Calculated properties

The (110) surface of Fr2TeS2 (Cmc21) (6.4 Å film) was studied in HSE06, where its IP equals 3.77 eV.
A neutral S-on-Se antisite (site 3 of 3) in Cd3ZnSSe3 (Pm) (32-atom cell, from the pure elements) was studied in PET-OMAD-S (machine-learned potential), where its energy of formation equals -0.20 eV.
Within r2SCAN, neutral V$_{\mathrm{Ru}}$ in MgRu$_2$Sn$_2$ (P4/mbm) (30 atoms per supercell) is found to have an average nearest-neighbor outward relaxation at the defect site of 0.000 Å and a maximum atomic displacement in the host lattice of 0.114 Å.
Within HSE06, a (110)-oriented RuIr$_5$ surface (P4/mmm) (3.8 Å slab) is found to have a workfunction of 5.77 eV.
Within r2SCAN, Al$_{\mathrm{Sn}}$ in orthorhombic cadmium stannate (1 of 4 replaced) is found to have a length of lattice vector a of 5.554 Å, a unit cell dimension b of 9.858 Å, a lattice parameter c of 3.153 Å, a mean dopant–neighbour distance over the 6 closest atoms of 1.957 Å and a per-atom volume change ΔV/V$_0$ of -2.786 %.
Within HSE06, barium copper sulfur fluoride (BaCuSF) (P4/nmm) is found to have a mean atomic volume of 19.2 Å³ per atom.
ordered InP$_{0.5}$Sb$_{0.5}$ (Amm2) was studied in PBEsol, where its E$_f$ equals 0.04 eV atom⁻¹.
CsKO (C2/m) was studied in HISS+SOC (remark: doubtful), where its hole effective mass m$_h$* harmonically averaged over directions equals 5.863 m0.
Within mTASK, neutral V$_{\mathrm{Sb}}$ in ordered LaAs$_{0.5}$Sb$_{0.5}$ (P6$_3$/mmc) (32 atoms per supercell) is found to have a DOS within ~0.4 eV of E$_F$ of 0.279 states/eV per atom.
Within PBEsol, Co$_{\mathrm{Mg}}$ in orthorhombic magnesium metasilicate perovskite (1 of 8 replaced) is found to have a substitution energy of 5.01 eV.
Within PBEsol, Y$_{\mathrm{W}}$ (site 2 of 2) in gamma-tungsten trioxide (1 of 8 replaced) is found to have a substitution energy of 3.71 eV.
Neutral Ir$_{\mathrm{Sc}}$ (11-fold site) in Sc$_4$IrCo$_2$ (R-3m) (28 atoms per supercell) was studied in r2SCAN+rVV10, where its DOS within ~0.4 eV of E$_F$ equals 0.611 states/eV per atom.
Within PET-OMat-S (machine-learned potential), Cu$_6$Pd$_2$Sn$_3$ (C2/m) is found to have an E$_f$ of -0.11 eV atom⁻¹.
Within r2SCAN, a (0001) thin film of Pt$_2$Cu (roughly 13 angstroms thick) is found to have a workfunction of 5.67 eV.
Within HSEsol, the (100) facet of trinickel boride (Ni$_3$B) (Cmcm) (6.8 Å slab) is found to have a workfunction of 4.81 eV.
Within PBEsol, Zr$_{\mathrm{Sc}}$ (next to 1 Co and 7 Ir) in Sc$_3$Ir$_2$Co (P-3m1) (x_Zr = 16.7%) (remark: doubtful: the average over energy may be far from the value at the Fermi level itself, and can even change the other way) is found to have an electron spin polarization in an energy window around E$_F$ of 16.18 %.
ordered Y$_2$Fe$_2$In$_{0.5}$Ga$_{0.5}$ (C2/m) was studied in optB86b-vdW (remark: doubtful: it includes the strain energy of another functional's geometry), where its alloy formation enthalpy from the Cmmm parent compounds Y$_2$Fe$_2$In and Y$_2$Fe$_2$Ga equals 7.716 meV per atom.
a (001)-oriented Ca$_2$WO$_5$ surface (C2) (10.7 Å slab) was studied in HSEsol, where its IP equals 6.40 eV.
Within r2SCAN+rVV10, a (110)-oriented Zr$_4$VCN$_4$ surface (I4mm) (9.0 Å slab) is found to have a DOS within ~0.2 eV of E$_F$ of 0.288 states/eV per atom, an electron spin polarization in an energy window around E$_F$ of 31.60 % and a largest on-site spin moment of 1.685 Bohr magnetons.
Within OFR2, Au$_7$Ag$_3$Sn$_2$ (P2/m) is found to have a DOS within ~0.4 eV of E$_F$ of 0.362 states/eV per atom.
a (100)-oriented Co$_2$Pt surface (C2/m) (15.4 Å slab) was studied in HSE06, where its net magnetic moment μ equals 1.55 μB/atom.
Within r2SCAN+rVV10, S$_{\mathrm{As}}$ in Cs$_2$GeAs$_2$ (Ibam) (1 of 12 replaced) (remark: doubtful: it includes the strain energy of another functional's geometry) is found to have a substitution energy of -0.59 eV.
Within HSE06, neutral V$_{\mathrm{P}}$ (site 1 of 2) in ordered GaP$_{0.75}$Sb$_{0.25}$ (I-42m) (supercell size: 32 atoms, reference: pure elements) (remark: doubtful: it includes the strain energy of another functional's geometry) is found to have an energy of formation of 3.49 eV.
Mg$_5$AgIn$_4$ (P4/mmm) was studied in LDA, where its DOS within ~0.2 eV of E$_F$ equals 0.382 states/eV per atom.
In the lab, undoped Hg2GeTe4 (I-4) shows a band gap of 0.4 eV (polycrystal, Goldsmid-Sharp estimate from the measured Seebeck maximum). In$_{\mathrm{Hg}}$ (site 1 of 2) in Hg$_2$GeTe$_4$ (I-4) (1 of 10 replaced) was studied in HSE06, where its computed largest energy gap near the Fermi level equals 0.676 eV and its computed energy gap between occupied and unoccupied states equals 0.000 eV.
Al$_{\mathrm{Ga}}$ in Y$_3$GaN (R-3m) (1 of 7 replaced) was studied in r2SCAN, where its length of lattice vector a equals 6.706 Å, its lattice parameter c equals 8.211 Å, its mean dopant–neighbour distance over the 12 closest atoms equals 3.357 Å and its per-atom volume change ΔV/V$_0$ equals 0.302 %.
Within HISS, a (11-20)-oriented YNi$_4$Ga$_2$Al surface (R-3m) (8.0 Å slab) is found to have a DOS within ~0.2 eV of E$_F$ of 0.418 states/eV per atom.
Within LDA, the (11-20) surface of CaGeSeO6 (P312) (7.3 Å film) (remark: doubtful: it includes the strain energy of another functional's geometry) is found to have a specific surface energy of 1.38 J/m².
Cu substituting for Mg in MgZrPtPd (F-43m) (1 in 8) was studied in PET-OMat-S (machine-learned potential), where its substitution energy equals 0.96 eV.
Within HSE12s, CrMnFeGa (F-43m) is found to have a DOS within ~0.4 eV of E$_F$ of 0.055 states/eV per atom.
a (010)-oriented MgBe$_2$S$_3$ surface (Cc) (5.5 Å slab) was studied in LAK, where its IP equals 6.21 eV.
Within r2SCAN+rVV10, L21 TiCu$_2$Al is found to have a DOS within ~0.4 eV of E$_F$ of 0.421 states/eV per atom.